- GaLaAsF (P4/nmm, no. 129): HSE06 formation energy from the elements -1.83 eV per atom
- AlSc₃GeO₈ (Cm, no. 8): r²SCAN (remark: doubtful) CBM effective mass 0.90 m_0
- zircon-type LuPO₄: PBEsol formation energy from the elements -3.10 eV per atom; vs experimental value: formation enthalpy -1956 kJ/mol (powder, 298.15 K, oxide-melt solution calorimetry)
- 2H-WTe2 (P63/mmc): HSE06 computed band gap E_g 1.26 eV; vs experimental value: WTe2 (1T', 6-layer polytype): band gap 0.06 eV (quantum spin Hall monolayer on bilayer graphene/6H-SiC, ARPES)
- ZnCuZr₄ (P4/mmm, no. 123), lattice parameters set to Ti₄CuZn values: r²SCAN (remark: without LO-TO splitting) highest Γ-point phonon frequency 275 1/cm
- Cu₂BaSe₂ (P-3m1, no. 164), lattice parameters set to SrCu₂Se₂ values: HSE06 computed minimum direct energy gap 1.974 eV; vs experimental value: Cu2BaSe2 (Pnma): optical gap 1.8 eV (roughly, at room temperature, by optical transmission and diffuse reflectance, on a polycrystal)
- Ti4CSb2P (P-3m1): r²SCAN (remark: doubtful) room-temperature resistivity 70.9 μΩ-cm
- HgCd₃S₂Te₂ (P3m1, no. 156), uniaxially strained by +2% along [0001]: MACE-MPA-0 (machine-learned potential) energy difference ΔE with respect to the unstrained lattice 1.916 meV atom⁻¹, σ (uniaxial, tension positive) 0.984 GPa